Tl4Ta2S11 (P-1): theory against experiment

Volume: calculated: DFT (LDA) 23.42 Å³/atom; r²SCAN0 27.03 Å³/atom; rev-vdW-DF2 25.77 Å³/atom; r²SCAN+D3 25.6 Å³/atom; r²SCAN+D4 26.22 Å³/atom; MS2 26.44 Å³/atom; PBE0 28.15 Å³/atom; DFT-PBE 28.55 Å³/atom; optB88-vdW 26.24 Å³/atom; DFT-HSE06 28.13 Å³/atom; DFT-PBEsol 25.06 Å³/atom; BEEF-vdW 29.35 Å³/atom; vdW-DF3-opt2 25.4 Å³/atom; DFT-r2SCAN 26.77 Å³/atom | experiment: 25.74 Å³/atom (diffraction)